First-principles data

Q: What does LAK give for In2GaP3 [P3m1]?
A: The calculated widest DOS gap near the Fermi level EF is 1.428 eV and the calculated HOMO-LUMO gap is 1.428 eV.

Q: What does vdW-DF-cx give for Sb at the Sn position in tetragonal KLiSnN2 [P-4m2] (1 out of 6)?
A: The calculated widest DOS gap near the Fermi level EF is 0.446 eV and the calculated HOMO-LUMO gap is 0.000 eV.

Q: What does PBE0 give for a neutral Pt vacancy in HfPtSi [F-43m] (24-atom cell)?
A: The calculated widest DOS gap near the Fermi level EF is 1.537 eV and the calculated HOMO-LUMO gap is 1.537 eV.

Q: What does DFT (LDA) give for Ga substituting for Ni in Cs2NiO2 [I4/mmm] (1 in 5)?
A: The calculated widest DOS gap near the Fermi level EF is 0.815 eV and the calculated HOMO-LUMO gap is 0.000 eV.

Q: What does PBE0 give for Sr at the Cs position (10-fold site) in orthorhombic Cs2P3 [Fmmm] (25% Sr doping) (remark: doubtful: the moment doesn't fit the electron count, so bands are partly filled on this k-mesh)?
A: The calculated widest DOS gap near the Fermi level EF is 0.539 eV, the calculated HOMO-LUMO gap is 0.000 eV, the M_tot per cell is 0.750 μB and the largest local spin magnetic moment μ_spin is 0.063 μB.

Task: estimate the DFT-PBE result for neutral Y on the La site in trigonal LaYO3 [P3m1] (biaxial ε∥ = +2% on (0001), 30 atoms/cell).
Answer: calculated widest DOS gap near the Fermi level EF 3.907 eV and calculated HOMO-LUMO gap 3.907 eV

Q: What does PBE+D3(BJ) give for P at the S position in trigonal Ga4Te3S [P3m1] (1 out of 4) (remark: doubtful: the moment doesn't fit the electron count, so bands are partly filled on this k-mesh)?
A: The calculated widest DOS gap near the Fermi level EF is 0.206 eV and the calculated HOMO-LUMO gap is 0.000 eV.

Task: estimate the PBE+D3(BJ) result for neutral interstitial Ga in trigonal InGa3TeSe3 [P3m1] (32-atom supercell, -2.4% in-plane biaxial strain, (0001)-oriented in the ordered crystal's frame).
Answer: calculated widest DOS gap near the Fermi level EF 0.552 eV and calculated HOMO-LUMO gap 0.000 eV

Q: What does DFT-r2SCAN give for a neutral C interstitial in AuCrS2 [R-3m] (32-atom cell)?
A: The calculated widest DOS gap near the Fermi level EF is 0.817 eV and the calculated HOMO-LUMO gap is 0.817 eV.

Q: What does DFT-PBEsol give for neutral interstitial Li in w-AlN (48-atom host supercell)?
A: The calculated widest DOS gap near the Fermi level EF is 4.047 eV and the calculated HOMO-LUMO gap is 0.000 eV.
In the lab, undoped AlN (P63mc) shows a band gap of 6.28 eV.

Q: What does PW91 give for trigonal La3Al2GaO9 [P-3m1]?
A: The calculated widest DOS gap near the Fermi level EF is 3.468 eV and the calculated HOMO-LUMO gap is 3.468 eV.

Task: estimate the PBE0@PBE result for a neutral O vacancy (next to 2 Zr) in K2ZrO3 [Pnma] (24-atom cell).
Answer: calculated widest DOS gap near the Fermi level EF 3.333 eV and calculated HOMO-LUMO gap 2.687 eV

Q: What does DFT-r2SCAN give for Ga at the Si position in rhombohedral Mg2SiGeO6 [R3] (1 out of 4)?
A: The calculated widest DOS gap near the Fermi level EF is 5.191 eV and the calculated HOMO-LUMO gap is 0.000 eV.

Q: What does r2SCANh give for Ti at the In position (next to 4 As) in orthorhombic In2GaPAs2 [Imm2] (1 out of 10) (remark: doubtful: the step to a band edge, which was taken from another method's bands, may not hold here)?
A: The calculated widest DOS gap near the Fermi level EF is 0.925 eV and the calculated HOMO-LUMO gap is 0.128 eV.

Task: estimate the DFT-PBE result for Sb at the Ge position (next to 3 Ge and 1 Si) in monoclinic SiGe [Cm] (1 out of 18).
Answer: calculated widest DOS gap near the Fermi level EF 0.493 eV and calculated HOMO-LUMO gap 0.000 eV
When Si0.5Ge0.5 (alloy, amorphous) is measured, the optical gap is 1.43 eV (film, hydrogenated a-Si,Ge:H, about 50 at.% Ge, magnetron sputtered, Tauc plot).

Q: What does revTPSS give for SrAs2O6 [P-31m]?
A: The calculated widest DOS gap near the Fermi level EF is 3.781 eV and the calculated HOMO-LUMO gap is 3.781 eV.

Q: What does DFT-PBE give for anatase HfO2?
A: The calculated widest DOS gap near the Fermi level EF is 4.547 eV and the calculated HOMO-LUMO gap is 4.547 eV.
Experimentally, HfO2 (phase not stated) has a band gap of 5.68 eV.

Q: What does LAK give for monoclinic SnGeSiN4 [Pm]?
A: The calculated widest DOS gap near the Fermi level EF is 2.301 eV and the calculated HOMO-LUMO gap is 2.301 eV.

Task: estimate the optB86b-vdW result for a neutral Cd vacancy defect in tetragonal Cd2SSe [P-4m2] (32-atom host supercell) (remark: doubtful: the moment doesn't fit the electron count, so bands are partly filled on this k-mesh).
Answer: calculated widest DOS gap near the Fermi level EF 0.731 eV and calculated HOMO-LUMO gap 0.000 eV

Q: What does DFT (LDA) give for Br at the Te position in rhombohedral Zn2STe [R3m] (1 out of 7)?
A: The calculated widest DOS gap near the Fermi level EF is 0.520 eV and the calculated HOMO-LUMO gap is 0.000 eV.
As measured, undoped ZnS0.5Te0.5 (alloy) has a band gap of 2.36 eV.

Q: What does HSE06@PBE give for P at the N position (site 1 of 4) in trigonal Ga3AlN4 [P3m1] (1 out of 16)?
A: The calculated widest DOS gap near the Fermi level EF is 2.343 eV and the calculated HOMO-LUMO gap is 2.343 eV.
Experiment gives Ga3AlN4 (alloy, P63mc) a band gap of 3.95 eV (film, 106 nm, 300 K, spectroscopic ellipsometry).

Task: estimate the r2SCAN+rVV10 result for a neutral As vacancy defect (4-fold site) in tetragonal RbZn4As3 [P4/mmm] (32-atom host supercell) (remark: doubtful: the moment doesn't fit the electron count, so bands are partly filled on this k-mesh).
Answer: calculated widest DOS gap near the Fermi level EF 0.265 eV and calculated HOMO-LUMO gap 0.000 eV
In the lab, undoped RbZn4As3 (P4/mmm) shows a band gap of 0.58 eV (polycrystal, Arrhenius fit of intrinsic resistivity above 595 K).

Q: What does TPSS give for In at the Zn position (site 2 of 2) in monoclinic MgZnO2 [C2/m] (1 out of 9)?
A: The calculated widest DOS gap near the Fermi level EF is 1.867 eV and the calculated HOMO-LUMO gap is 0.000 eV.
When Mg0.5Zn0.5O (alloy) is measured, the band gap is 4.5 eV (film, metastable solid solution).

Q: What does PBE0@PBE give for trigonal Cd5HgS2Se4 [P3m1]?
A: The calculated widest DOS gap near the Fermi level EF is 1.754 eV and the calculated HOMO-LUMO gap is 1.754 eV.

Q: What does PBE+D3 give for a neutral O vacancy (site 2 of 3) in Mg6O5S [P2/m] (24-atom cell)?
A: The calculated widest DOS gap near the Fermi level EF is 2.348 eV and the calculated HOMO-LUMO gap is 2.348 eV.

Task: estimate the PBE+D3(BJ) result for trigonal InGaSeTe [P3m1].
Answer: calculated widest DOS gap near the Fermi level EF 0.270 eV and calculated HOMO-LUMO gap 0.270 eV

Task: estimate the HSE06@PBE result for rhombohedral YAlO3 [R32].
Answer: calculated widest DOS gap near the Fermi level EF 5.987 eV and calculated HOMO-LUMO gap 5.987 eV

Task: estimate the DFT-PBEsol result for O at the N position in rhombohedral CdZrN2 [R-3m] (1 out of 14).
Answer: calculated widest DOS gap near the Fermi level EF 1.761 eV and calculated HOMO-LUMO gap 0.000 eV

Task: estimate the HSE06@PBE result for rhombohedral Ga3PO7 [R3m].
Answer: calculated widest DOS gap near the Fermi level EF 5.301 eV and calculated HOMO-LUMO gap 5.301 eV

Task: estimate the r2SCANh result for N at the O position in rhombohedral Li2O [R-3m] (+2% equibiaxial strain parallel to (111), N doping level 25%).
Answer: calculated widest DOS gap near the Fermi level EF 4.126 eV, calculated HOMO-LUMO gap 0.000 eV, M_tot per cell 1 μB and largest local spin magnetic moment μ_spin 0.574 μB
Experiment gives undoped Li2O (Fm-3m) a band gap of 8.0 eV.

Q: What does DFT-r2SCAN give for rhombohedral BaHgO2 [R-3m]?
A: The calculated widest DOS gap near the Fermi level EF is 2.930 eV and the calculated HOMO-LUMO gap is 2.930 eV.

Q: What does optB88-vdW give for rhombohedral MnS [R-3m]?
A: The calculated widest DOS gap near the Fermi level EF is 0.734 eV and the calculated HOMO-LUMO gap is 0.734 eV.